Compound  Symmetry  System  Functional  Result  observed
In2Ga3AlSb6  P3m1, #156  -  r2SCAN meta-GGA  a-axis length 4.441 angstrom; lattice parameter c 21.80 angstrom  -
LiZrNbCu  Pmm2  -  DFT (PBE)  a-axis length 2.731 angstrom; cell length b 4.323 angstrom; lattice parameter c 11.26 angstrom; density ρ 6.363 g/cc; average nearest-neighbor distance ⟨dNN⟩ 2.639 angstrom; shortest interatomic distance 2.542 angstrom  -
NaNCO  R3m, #160  -  DFT-LDA  a-axis length 3.471 angstrom; lattice parameter c 14.96 angstrom  a = 3.576, c = 15.1 Å
YSc2N3  C2/m, #12  -  DFT (PBE)  a-axis length 17.08 angstrom; cell length b 3.288 angstrom; lattice parameter c 5.697 angstrom  -
rutile titanium dioxide  -  substitutional indium on the titanium site, 12.5% In doping  DFT (PBEsol)  a-axis length 4.637 angstrom; lattice parameter c 2.987 angstrom; mean dopant-site bond length (CN = 6) 2.127 angstrom; per-atom volume change ΔV/V0 3.421 %  -
gadolinium tantalate  P2/c, #13  -  DFT (PBEsol)  a-axis length 5.155 angstrom; cell length b 5.476 angstrom; lattice parameter c 5.336 angstrom  a = 5.17 Å (on the paper's own axes)
MgScAlO4  R3m, #160  substitutional germanium on the aluminum site, at a (0001) biaxial strain of +0.5% (ordered structure's axes), site fraction 1/4  DFT (PBE)  a-axis length 3.285 angstrom; lattice parameter c 25.31 angstrom; mean dopant-site bond length (CN = 5) 1.992 angstrom; per-atom volume change ΔV/V0 1.410 %  -
In6Se5S  Cm  -  PBE+D3(BJ)  a-axis length 6.949 angstrom; cell length b 12.03 angstrom; lattice parameter c 8.587 angstrom; density ρ 5.357 g/cc; average nearest-neighbor distance ⟨dNN⟩ 2.621 angstrom; conventional unit-cell parameter β 105.5 degrees  -
AlVC2  P3m1  under +2% of biaxial strain in the (0001) plane (on the ordered crystal's own axes)  DFT (PBEsol)  a-axis length 3.465 angstrom; lattice parameter c 8.272 angstrom  -
PbSnSe2Te  -  free-standing 2D crystal  DFT (PBE)  a-axis length 4.112 angstrom; thickness d from the bottommost to the topmost atom 7.714 angstrom  -
matlockite-type barium hydride chloride  -  -  DFT (PBEsol)  a-axis length 4.344 angstrom; lattice parameter c 7.093 angstrom  a = 4.408, c = 7.202 Å (PbFCl type)
Pb4S3Se  Pmmm, #47  -  r2SCAN meta-GGA  a-axis length 4.259 angstrom; cell length b 6.032 angstrom; lattice parameter c 8.526 angstrom  -
Ag5InSn2  Pmm2  -  DFT (PBE)  a-axis length 4.873 angstrom; cell length b 6.385 angstrom; lattice parameter c 5.314 angstrom  -
SiGe5N8  Pm, #6  substitutional antimony on the germanium site (site 5 of 5), 1-in-10 replacement  DFT (PBEsol)  a-axis length 7.936 angstrom; cell length b 3.097 angstrom; lattice parameter c 8.194 angstrom; mean dopant-site bond length (CN = 4) 2.049 angstrom; per-atom volume change ΔV/V0 2.744 %  -
orthorhombic osmium diboride  Pmmn, #59  -  DFT (PBE)  a-axis length 2.889 angstrom; cell length b 4.704 angstrom; lattice parameter c 4.093 angstrom  a = 2.873 Å (powder XRD, on the paper's own axes)
W7Mo  Pm-3, #200  -  DFT (PBEsol)  a-axis length 5.032 angstrom  -
Sn3SiGe4  P3m1  Mn substituting for Si, 1 in 4  DFT (PBE)  a-axis length 4.292 angstrom; lattice parameter c 14.08 angstrom; mean dopant-site bond length (CN = 4) 2.587 angstrom; per-atom volume change ΔV/V0 0.483 %  -
MgCdO2  P-4m2  In substituting for Mg, 1 in 8  DFT (PBEsol)  a-axis length 3.400 angstrom; lattice parameter c 4.922 angstrom; mean dopant-site bond length (CN = 4) 2.093 angstrom; per-atom volume change ΔV/V0 2.151 %  -
In5GaSe4S2  Cm, #8  -  r2SCAN+D3(BJ)  a-axis length 16.79 angstrom; cell length b 3.915 angstrom; lattice parameter c 12.29 angstrom; density ρ 5.116 g/cc; average nearest-neighbor distance ⟨dNN⟩ 2.550 angstrom; conventional unit-cell parameter β 124.7 degrees  -
Na2Ge2Se5  Cmcm  -  DFT (PBEsol)  a-axis length 13.32 angstrom; cell length b 13.38 angstrom; lattice parameter c 10.98 angstrom  a = 13.507, b = 13.363, c = 11.034 Å (diffraction, on the paper's own axes)
CaYAgGe  C2/m, #12  -  DFT (PBE)  a-axis length 11.04 angstrom; cell length b 4.189 angstrom; lattice parameter c 8.715 angstrom; density ρ 5.103 g/cc; average nearest-neighbor distance ⟨dNN⟩ 2.899 angstrom; conventional unit-cell parameter β 92.35 degrees  -
InAlNSb  R3m  -  DFT-LDA  a-axis length 3.832 angstrom; lattice parameter c 19.46 angstrom; density ρ 5.589 g/cc; average nearest-neighbor distance ⟨dNN⟩ 2.135 angstrom; shortest interatomic distance 1.850 angstrom  -
In2GaAlO6  P-6m2, #187  -  DFT-LDA  a-axis length 3.259 angstrom; lattice parameter c 11.86 angstrom  -
NbMoC2  P-3m1, #164  substitutional tantalum on the niobium site, 25% Ta doping  r2SCAN meta-GGA  a-axis length 3.021 angstrom; lattice parameter c 5.645 angstrom; mean dopant-site bond length (CN = 6) 2.264 angstrom; per-atom volume change ΔV/V0 -0.028 %  -
InGaAsSb  P3m1  Pb substituting for Ga, 1 in 9  DFT (PBEsol)  a-axis length 4.336 angstrom; lattice parameter c 7.153 angstrom; mean dopant-site bond length (CN = 4) 2.883 angstrom; per-atom volume change ΔV/V0 2.027 %  -
NbMoAl10  R-3, #148  -  DFT (PBE)  a-axis length 5.001 angstrom; lattice parameter c 26.47 angstrom  -
Zr2P2ClBr  -  free-standing 2D crystal, biaxially strained in-plane by -2%  DFT (PBEsol)  a-axis length 3.722 angstrom; thickness d from the bottommost to the topmost atom 7.503 angstrom  -
chalcopyrite copper indium telluride  -  -  r2SCAN meta-GGA  a-axis length 6.233 angstrom; lattice parameter c 12.48 angstrom; density ρ 5.938 g/cc; average nearest-neighbor distance ⟨dNN⟩ 2.645 angstrom; shortest interatomic distance 2.585 angstrom  a = 6.16 Å (chalcopyrite, X-ray diffraction), density = 6.1 g/cm³ (chalcopyrite)
NbMoS2Se2  P3m1, #156  substitutional chlorine on the selenium site (next to 3 Mo), 1-in-8 replacement  PBE+D3(BJ)  a-axis length 3.276 angstrom; lattice parameter c 12.15 angstrom; mean dopant-site bond length (CN = 3) 2.474 angstrom; per-atom volume change ΔV/V0 -1.531 %  -
Ga3AlN3P  P3m1, #156  substitutional mercury on the gallium site (site 3 of 3), 1-in-12 replacement  DFT (PBEsol)  a-axis length 3.318 angstrom; lattice parameter c 11.26 angstrom; mean dopant-site bond length (CN = 3) 2.250 angstrom; per-atom volume change ΔV/V0 1.721 %  -
GaIn2N3  P-3m1, #164  -  DFT (PBEsol)  a-axis length 3.189 angstrom; lattice parameter c 7.842 angstrom; density ρ 8.206 g/cc; average nearest-neighbor distance ⟨dNN⟩ 2.234 angstrom; mean Ga–neighbor distance (6 nearest neighbors) 2.176 angstrom  -
Bi5SbSeTe8  -  free-standing 2D crystal  DFT (PBEsol)  a-axis length 4.298 angstrom; cell length b 11.40 angstrom; thickness d from the bottommost to the topmost atom 7.478 angstrom  -